Simulation summary

* In6AlAs4Sb3 [Imm2], +1% biaxial strain in the (001) plane, other dimensions held: LDA strain energy per atom 2.119 meV atom⁻¹, mean in-plane normal stress in the tension-positive convention 1.164 GPa
* intermetallic Li<sub>2</sub>InPb [Fm-3m, #225], under biaxial strain of +3% in the (001) plane: r2SCAN (remark: doubtful: the k-mesh, or the interpolation on it, may be too coarse) density of electronic states g(E) within roughly 0.2 eV on either side of the Fermi level 0.331 states/eV per atom, ⟨v<sub>F</sub>⟩ 11.00 10⁵ m/s
* NiBr2, sheet, -2% uniaxial strain in its plane, at right angles to a shortest lattice vector: PET-OMat-S (machine-learned potential) strain energy per atom 2.040 meV atom⁻¹, uniaxial membrane stress (negative in compression) -0.843 N/m
* MgZn<sub>2</sub>O<sub>3</sub> (magnesium zinc oxide) [Cmc2<sub>1</sub>, #36], -1% [010] uniaxial strain: PBEsol cell volume per atom 11.8 Å3/atom
* WC [F-43m]: LDA (remark: doubtful) formation energy 0.54 eV/atom; vs experiment: WC (α, P-6m2): formation enthalpy -40 kJ/mol (single crystal)
* rock-salt LaAs [Fm-3m], at 4 GPa: PBE cell volume per atom 28.2 Å3/atom; vs experiment: LaAs (Fm-3m) at ambient pressure: volume 29.09 Å³/atom (diffraction)
* SnSi4C5 [I-4]: PBE (remark: doubtful: it includes the strain energy of another functional's geometry) formation energy -0.01 eV/atom
* V<sub>5</sub>CN<sub>4</sub> [R-3m, #166], pressure: 9 GPa: r2SCAN lattice constant a 2.882 angstrom, c lattice constant 35.30 angstrom, theoretical density 6.334 g/cm³, mean nearest-neighbour distance 2.024 angstrom, shortest N nearest-neighbour distance 2.024 angstrom, distance from nitrogen to the furthest atom in its first coordination sphere 2.085 angstrom
* TiCuPSb [P3m1, #156], pressure: 2 GPa: PBEsol lattice constant a 3.462 angstrom, c lattice constant 6.420 angstrom, theoretical density 6.584 g/cm³, mean nearest-neighbour distance 2.459 angstrom, ⟨d⟩ from the Cu site to its 7 NNs 2.537 angstrom
* Pb<sub>3</sub>C<sub>2</sub>Ge [Imm2, #44]: vdW-DF-C09 B<sub>0</sub> 62 GPa
* hcp Co [P6<sub>3</sub>/mmc, #194]: PBE cell volume per atom 10.8 Å3/atom; vs experiment: volume 11.08 Å³/atom (diffraction)
* Ru<sub>6</sub>GeSn [R-3m, #166]: PET-OMat-S (machine-learned potential) (remark: without LO-TO splitting) highest-frequency Γ mode without LO–TO splitting 287 cm^-1
* InScAl2O6 [P21/c], -1% biaxial strain in the (001) plane: r2SCAN strain energy per atom 2.060 meV atom⁻¹, mean in-plane normal stress in the tension-positive convention -3.091 GPa
* MoZrPI [Pmm2, #25]: PBE+D3(BJ) formation energy -0.50 eV/atom
* In<sub>3</sub>Al<sub>2</sub>P<sub>5</sub> (indium aluminum phosphide) [R3m, #160]: PBEsol cell volume per atom 23.3 Å3/atom
* GeHf<sub>3</sub>O<sub>8</sub> [Cmmm, #65]: HSE06@PBE calculated lowest direct band-gap energy E<sub>dir</sub> 4.128 eV
* cubic CdS [F-43m, #216], under biaxial strain of -1.5% in the (110) plane: PBE strain energy per atom 3.326 meV atom⁻¹, mean in-plane normal stress in the tension-positive convention -1.277 GPa
* Ga2In2AsSb3 [Pm]: r2SCAN (remark: doubtful: it includes the strain energy of another functional's geometry) formation energy -0.21 eV/atom
* SnGeSi<sub>4</sub> [Imm2, #44], under biaxial strain of -0.75% in the (001) plane: HSE06@PBE (remark: doubtful: the step to a band edge, which was taken from another method's bands, may not hold here) calculated lowest direct band-gap energy E<sub>dir</sub> 0.936 eV
* LaYSc<sub>2</sub>O<sub>6</sub> (lanthanum yttrium scandium oxide) [Pm, #6], pressure: 1.5 GPa: SevenNet-l3i5 (machine-learned potential) cell volume per atom 13.8 Å3/atom
* intermetallic RuCu<sub>2</sub>Al<sub>6</sub> [I4/mmm, #139]: vdW-DF-cx formation energy -0.16 eV/atom
* In<sub>2</sub>SeS [P-6m2, #187]: r²SCAN+D3(BJ) calculated lowest direct band-gap energy E<sub>dir</sub> 1.000 eV
* TiNb2CN2 [Imm2], +2.25% uniaxial strain along [001]: PET-OMAD-S (machine-learned potential) strain energy per atom 5.592 meV atom⁻¹, uniaxial stress (+ tensile, − compressive) 7.734 GPa
* Zr<sub>2</sub>Ti<sub>3</sub>N<sub>5</sub> (zirconium titanium nitride) [R-3m, #166], -1% [1-100] uniaxial strain: PBE cell volume per atom 10.6 Å3/atom
* MoW<sub>3</sub>S<sub>8</sub> (molybdenum tungsten sulfide) [Imm2, #44], under biaxial strain of -0.8% in the (001) plane: GFN1-xTB (tight binding) electron effective mass m* 0.86 m0
* VSi4C4Sn [Imm2]: PBE formation energy 0.28 eV/atom
* Al<sub>6</sub>TeO<sub>12</sub> [R-3, #148]: PBEsol lowest zone-centre optic mode frequency (negative when imaginary) 228.0 cm^-1, mean high-frequency relative permittivity 3.699, static refractive index n(0) averaged over directions 1.923, birefringence (n<sub>e</sub> − n<sub>o</sub>) -0.029
* HgMgS<sub>2</sub> (mercury magnesium sulfide) [P3m1, #156]: PBE (remark: without LO-TO splitting) highest-frequency Γ mode without LO–TO splitting 311 cm^-1
* TaMo [Cmmm], +1.6% biaxial strain in the (001) plane: MACE-MPA-0 (machine-learned potential) cell volume per atom 17.1 Å3/atom
* γ-Ge3N4 [Fd-3m]: PBE calculated lowest direct band-gap energy E<sub>dir</sub> 1.907 eV
* Sr<sub>2</sub>CuO<sub>3</sub> (strontium copper oxide) [Immm, #71], under biaxial strain of -0.8% in the (001) plane: PBE distance from copper to the furthest atom in its first coordination sphere 1.975 angstrom, strain along the (001) plane normal 0.531 %
* IrIn6Si2O8 [Fm-3m]: PBE (remark: doubtful) density of electronic states g(E) within roughly 0.4 eV on either side of the Fermi level 0.140 states/eV per atom